DFT-r2SCAN run on Au2RbK3P2 [Pm, No. 6] finished: ΔE_f = -0.59 eV atom⁻¹
MACE-MPA-0 (machine-learned potential) run on vacancy-ordered double perovskite Cs2GeCl6 [Fm-3m] finished: cell volume per atom = 33.5 Å³ per atom; vs measured: volume 29.56 Å³/atom (diffraction)
DFT-HSE06 run on Hg2CdMgTe4 [P-42m, No. 111] finished: highest Γ-point phonon frequency of the simulation cell = 243.1 cm⁻¹, mixing energy relative to MgCd3Te4 and MgHg3Te4 in the P-43m structure = 1.328 meV per atom
AM05 run on Au3AgCa8 [P422, No. 89] (remark: doubtful) finished: average DOS within approximately ±0.4 eV of the Fermi level = 0.734 states/eV per atom
MACE-MPA-0 (machine-learned potential) run on ZrCrN [P4/nmm] finished: stiffness matrix element C44 = 83.21 GPa, VRH Poisson's ratio = 0.290, polycrystalline longitudinal sound velocity = 7.422 km s⁻¹, transverse sound velocity v_t of the polycrystalline aggregate = 4.036 km s⁻¹, elastic-constant Debye temperature T_D = 577.8 K
r²SCAN+D3(BJ) run on Mg3CdS3Se [Pmm2, No. 25] finished: cell volume per atom = 23.8 Å³ per atom
DFT-r2SCAN run on Bi3SbO2Te4 [Cm, No. 8] finished: conduction-band effective mass = 0.21 m0
DFT-r2SCAN run on hexagonal CoMnGe [P63/mmc, No. 194] finished: average DOS within approximately ±0.2 eV of the Fermi level = 0.395 states/eV per atom, near-E_F spin polarization = -1.18 %, maximum spin magnetic moment on a single atom = 3.660 μ_B; vs measured: ordered moment 2.4 μB (hexagonal Ni2In-type, for Mn, NMR)
HLE17 run on TlGa3Al2Sb6 [P3m1] finished: computed electronic band gap = 0.00 eV
r²SCAN+rVV10 run on Cd2MgS2Se [Imm2, No. 44], under an applied pressure of 2 GPa finished: cell volume per atom = 24.5 Å³ per atom
rev-vdW-DF2 run on Pb3W4La2SiC2 [I4mm, No. 107] finished: computed electronic band gap = 0.00 eV
HSE12s+SOC run on Ge3S2Se3Te [P3m1, No. 156] finished: average DOS within approximately ±0.2 eV of the Fermi level = 0.244 states/eV per atom
AFQMC run on Bi2S2Te [C2/m, No. 12] finished: cohesive energy = 3.000 eV atom⁻¹
DFT (LDA) run on In2Ag2SeSTe2 [P1, No. 1] finished: cell volume per atom = 27.9 Å³ per atom
DFT-HSE06 run on Ru3Sb [P63/mmc, No. 194] finished: computed electronic band gap = 0.00 eV
DSH+SOC run on Pb3MgSe2Te2 [R3m] finished: computed minimum direct band gap = 0.461 eV